First-principles data

ordered Mo₀.₅W₀.₅ [P4/mmm, no. 123] (m/n superlattice, m = 3, n = 3) was studied in EAM (force field), where its Hill shear modulus equals 138.9 GPa, its modulus of elasticity (Hill average) equals 359.3 GPa, its VRH Poisson's ratio equals 0.293, its speed of sound (longitudinal, polycrystalline) equals 5.679 km s⁻¹, its vt (polycrystal) equals 3.073 km s⁻¹ and its Debye temperature from elastic wave velocities equals 407.0 K.
Pd3Al [Pm-3m] was studied in GGA-PBEsol, where its near-Fermi-level density of states (DOS, window half-width ≈ 0.4 eV) equals 0.721 states/eV per atom.
Pt10CdIn [Cmmm] (1 + 1 superlattice) was studied in GGA-PBEsol (remark: doubtful: the average over energy may be far from the value at the Fermi level itself, and can even change the other way), where its near-Fermi-level density of states (DOS, window half-width ≈ 0.4 eV) equals 0.857 states/eV per atom.
Mn3Fe3Co2 [P21/m] (2 + 2 superlattice) was studied in MEAM (force field), where its Hill shear modulus equals 37.62 GPa, its modulus of elasticity (Hill average) equals 105.2 GPa, its VRH Poisson's ratio equals 0.399, its speed of sound (longitudinal, polycrystalline) equals 5.287 km s⁻¹, its vt (polycrystal) equals 2.172 km s⁻¹ and its Debye temperature from elastic wave velocities equals 322.2 K.
Within GGA-PBEsol, Cs2SnGeCl2Br4 [Cm] (1 + 1 superlattice) is found to have a hole effective mass mh* harmonically averaged over directions of 0.053 m_0.
iridium cobalt silicide (IrCoSi) [P4/nmm, no. 129] was studied in r²SCAN (remark: doubtful: a missing or small moment may come from starting with too little spin, or none), where its mean atomic volume equals 12.2 Å³/atom.
Within r2SCAN+rVV10, barium nickel sulfide (BaNiS₃) [P6₃/mmc, no. 194] is found to have a formation energy of -1.21 eV per atom.
scandium carbide (Sc₃C) [R-3m, no. 166] was studied in GGA-PBEsol, where its mean atomic volume equals 19.1 Å³/atom.
Within GGA-PBEsol, the Ti-Pt-Pd-Au compound TiPtPdAu [I-4m2, no. 119] is found to have a mean atomic volume of 15.2 Å³/atom.
Measurements on Co2FeGa (Fm-3m) find a formation enthalpy of -103.2 kJ/mol, or -0.2674 eV/atom (powder, 298 K, high-temperature direct synthesis calorimetry). L21 Co₂FeGa was studied in RPA@PBEsol (remark: doubtful: it includes the strain energy of another functional's geometry), where its formation energy equals -0.25 eV per atom.
the La-Co-Ni-Pt compound La₂Co₂NiPt [Pmna, no. 53] (m/n superlattice, m = 2, n = 2) was studied in PET-OMat-S (machine-learned potential), where its mean atomic volume equals 20.3 Å³/atom.
AsS₂Te [P1, no. 1] was studied in B3LYP, where its theoretical band gap equals 1.83 eV.